DFT results

ScLaMg₆ (#123) was studied in DFT-r2SCAN, where its density of states within about 0.2 eV of the Fermi energy equals 0.525 states/eV per atom.
Within HISS+SOC, CdGeP₂ (#115) is found to have a theoretical band gap Eg of 0.74 eV. When CdGeP2 (chalcopyrite, I-42d) is measured, the band gap is 1.8 eV (77 K, direct, band-band peak, E parallel to c, undoped, photoluminescence).
SnAlTi₂ (#119) was studied in PET-OMat-S (machine-learned potential), where its C44 equals 56.40 GPa, its ν (Hill average) equals 0.267, its longitudinal sound velocity vl (polycrystalline) equals 5.819 km s⁻¹, its shear sound speed (polycrystalline) equals 3.279 km s⁻¹ and its ΘD (elastic) equals 415.4 K.
Within LDA (VWN), Ta2WB6 (R-3m) is found to have a density of states within about 0.2 eV of the Fermi energy of 0.382 states/eV per atom.
Within DFT-PBEsol, TaRb₂FrO₄ (#121) is found to have an atomic volume of 23.4 Å³ per atom.
Within rev-vdW-DF2, In₂SrI₄ (#12) (-2.4% biaxial (010) strain at constant perpendicular cell length) is found to have a strain energy per atom of 4.356 meV atom⁻¹ and an average of the two in-plane principal stresses (tension taken as positive) of -0.729 GPa.
Within GW (G₀W₀@HSE06), BN (#42) (applied [100]–[010] shear of +1.5%) is found to have a theoretical minimum direct band gap of 6.833 eV. Measurements on BN (hexagonal (h-BN), P63/mmc) find a smallest direct gap of 6.45 eV (film, doped, 300 K, photocurrent excitation spectroscopy).
Within DFT-PBEsol, ScLaO₃ (#11) is found to have a long-wavelength index of refraction (isotropic average) of 2.060. As measured, ScLaO3 (Pnma) has a refractive index of 2.15 (film, ellipsometry at 400 nm).